Within GAM, Zr2MnIr2ZnAl2 [Fmm2] is found to have a ΔE_f of -0.42 eV per atom.
ZnSiO3 [R3c] was studied in PBEsol, where its ΔE_f equals -2.18 eV per atom. In experiments on ZnSiO3 (phase not stated), the formation enthalpy is -1260 kJ/mol, or -2.612 eV/atom (298 K).
Within SevenNet-l3i5 (machine-learned potential), intermetallic Fe3TlCd2 [P4/mmm] is found to have a ΔE_f of 0.48 eV per atom.
Within PET-MAD-S 1.6 (machine-learned potential), intermetallic NbAuGa [P6_3/mmc] is found to have a ΔE_f of -0.22 eV per atom.
intermetallic SrMg2Au2Al2 [R-3m] was studied in HSE06, where its ΔE_f equals -0.46 eV per atom.
ordered Cd0.6Hg0.4Te [Imm2] was studied in r²SCAN, where its ΔE_f equals -0.41 eV per atom.
ordered Hf0.5Ti0.5O2 [Cmmm] was studied in r²SCAN, where its ΔE_f equals -3.60 eV per atom. In the lab, HfTiO4 (orthorhombic alpha-PbO2 type, disordered, Pbcn) shows a formation enthalpy of -2034 kJ/mol (powder, 298 K, oxide-melt solution calorimetry with tabulated oxide enthalpies).
intermetallic LaIr3Ni2 [P6/mmm] was studied in MACE-MPA-0 (machine-learned potential), where its ΔE_f equals -0.41 eV per atom.
Within r2SCAN+rVV10, Al4NP2Sb [P3m1] (remark: doubtful: it includes the strain energy of another functional's geometry) is found to have a ΔE_f of -0.46 eV per atom.
Within PBEsol, AgInSb [R3m] (remark: doubtful: it relaxed to a cell whose proportions differ from the given one's by over 8%) is found to have a ΔE_f of 0.11 eV per atom.
intermetallic Pt3Ag5 [P4/mmm] was studied in HSE06 (remark: doubtful: it includes the strain energy of another functional's geometry), where its ΔE_f equals -0.01 eV per atom.
In2O2Te [I4/mmm] was studied in HSE06, where its ΔE_f equals -0.90 eV per atom.
intermetallic Ti2RuNiBi2 [I-42d] was studied in SevenNet-0 (machine-learned potential), where its ΔE_f equals -0.29 eV per atom.
ordered MnSe0.75S0.25 [P-43m] was studied in GAM (remark: not the ground state), where its ΔE_f equals -0.64 eV per atom.
intermetallic Cr5Co [Cmmm] was studied in LDA, where its ΔE_f equals 0.08 eV per atom.
Within SCAN, Sn4Si7C [Pm] (remark: doubtful: it includes the strain energy of another functional's geometry) is found to have a ΔE_f of 0.37 eV per atom.
Within rMS-RPBEl, Mo4AuGeC2 [P-6m2] is found to have a ΔE_f of -0.02 eV per atom.
Within MACE-MPA-0 (machine-learned potential), intermetallic Pd8Tl [I4/mmm] is found to have a ΔE_f of -0.09 eV per atom.
the uranium platinum arsenide UPtAs2 [P4/nmm] was studied in SCAN+rVV10 (remark: doubtful: it includes the strain energy of another functional's geometry), where its ΔE_f equals -0.61 eV per atom.
Within PBEsol, C2N2Se [Cmce] (remark: doubtful: it includes the strain energy of another functional's geometry) is found to have a ΔE_f of 0.73 eV per atom.
Within HSE06, the indium telluride In3Te4 [C2/m] (remark: doubtful: it includes the strain energy of another functional's geometry) is found to have a ΔE_f of -0.33 eV per atom.
intermetallic Ag10Au2In3Bi [Pmmm] was studied in r²SCAN, where its ΔE_f equals -0.02 eV per atom.
Within optB88-vdW, Y3PS2 [C2/m] (ordered C2/m structure) (remark: doubtful: it includes the strain energy of another functional's geometry) is found to have a ΔE_f of -2.25 eV per atom.
Within PBEsol, intermetallic VMn2Sn [P4/mmm] (remark: doubtful) is found to have a ΔE_f of 0.02 eV per atom.